Computed values

MgZn$_{3}$O$_{4}$ (space group Cm, #8), (11-20) biaxial strain, ε$_{∥}$ = -2.4%; PBE0; calculated widest gap in the density of states around E$_{F}$: 3.676 eV; calculated energy separation between the highest filled and lowest empty states: 3.676 eV [measured: MgZn3O4 (alloy, P63mc): band gap = 3.83 eV (film, optical absorption)]
rhombohedral CsGeBr3 (space group R3m); SCAN; calculated widest gap in the density of states around E$_{F}$: 0.759 eV; calculated energy separation between the highest filled and lowest empty states: 0.759 eV
Al$_{2}$PAs (space group R3m, #160), substitutional Se on the P site (Se$_{\mathrm{P}}$) (site 1 of 2), 1 out of 8; DFT (PBEsol) (remark: doubtful); calculated widest gap in the density of states around E$_{F}$: 0.859 eV
ScInN$_{2}$ (space group P3m1, #156), substitutional Pb on the In site (Pb$_{\mathrm{In}}$) (site 1 of 3), 1 out of 9; r2SCAN+rVV10; calculated widest gap in the density of states around E$_{F}$: 0.828 eV; calculated energy separation between the highest filled and lowest empty states: 0.000 eV